When substitutional Cl on the O site (next to 1 Nb and 1 Ti) in Ba2TiNbO6 in P4/mmm, no. 123 (x_Cl = 16.7%) is calculated with r²SCAN, the DOS near EF (about ±0.4 eV) is 0.326 states/eV per atom.
When the (010) surface of MnP-type PdSi in Pnma (6.9 Å film) is calculated with GGA-PBEsol, the E_surf is 1.62 J m⁻².
We ran r²SCAN on a ThRhAl(10-10) slab in P-62m, no. 189 (18.4 Å slab) and found that its E_surf is 1.54 J m⁻².
We ran GGA-PBEsol on PdNi5 in C2/m, no. 12 and found that its minimum distance between any two atoms is 2.399 Å.
When LiH2OBr in Cmcm, no. 63 is calculated with GGA-PBEsol, the atomic volume is 12.2 Å³ per atom. Experimentally, it has a volume of 12.80 Å³/atom (diffraction).
We ran HSE on an YGaAl2N4(010) slab in C2/m, no. 12 (6.1 Å slab) and found that its CBM depth below vacuum is 2.31 eV.
When SnGeSiN4 in P21/m is calculated with PET-OMat-S (machine-learned potential), the arithmetic mean of the Voigt and Reuss shear moduli is 69.20 GPa, the modulus of elasticity (Hill average) is 182.1 GPa, the ν (Hill average) is 0.316, the Vickers hardness (empirical model) is 10.45 GPa, the longitudinal sound speed in the polycrystalline material is 7.240 km s⁻¹ and the transverse acoustic velocity vT in polycrystalline form is 3.756 km s⁻¹.
We ran SevenNet-l3i5 (machine-learned potential) on a neutral Ti interstitial in Ba2TiPbO6 in P4mm (30-atom cell, from the pure elements) and found that its formation energy is -2.37 eV.
When an ultrathin sheet of 10H-PbI2 in P3m1, no. 156 (1L) is calculated with r2SCAN+rVV10, the calculated E_gap is 2.94 eV. Experiment gives PbI2 (R-3m) a band gap of 2.8 eV (film, 2 layers, scanning tunnelling spectroscopy).
When Fe3Co2Ni in P4/mmm is calculated with MEAM (force field), the minimum optical phonon frequency ω_min at the Γ point (imaginary modes negative) is 149.2 cm⁻¹.
When a ferroelectric NaNO2(100) slab (3.5 Å slab) is calculated with GGA-PBEsol, the CBM depth below vacuum is 2.91 eV.
We ran DFT-LDA on substitutional Ga on the Al site (site 3 of 4) in Al2AsN in Cm, no. 8 (sublattice concentration 1/16) and found that its DOS near EF (about ±0.4 eV) is 0.063 states/eV per atom.
When an In3AlGa2P3As3(010) slab in Cm, no. 8 (12.2 Å slab) is calculated with PBEsol+D3, the CBM depth below vacuum is 3.98 eV.
When an In4O3Te3(010) slab in Cm, no. 8 (8.3 Å slab) is calculated with GGA-PBEsol, the ionisation energy is 5.49 eV.
When an ultrathin sheet of Hf2ZrS2Se4 is calculated with r²SCAN, the ionisation energy is 6.05 eV.
We ran HSE06@PBE on the (100) surface of Pb2SSe in P4/nmm (6.4 Å film) and found that its calculated direct band gap is 1.442 eV. When bulk PbS0.5Se0.5 (alloy, Fm-3m) is measured, the band gap is 0.33 eV (300 K).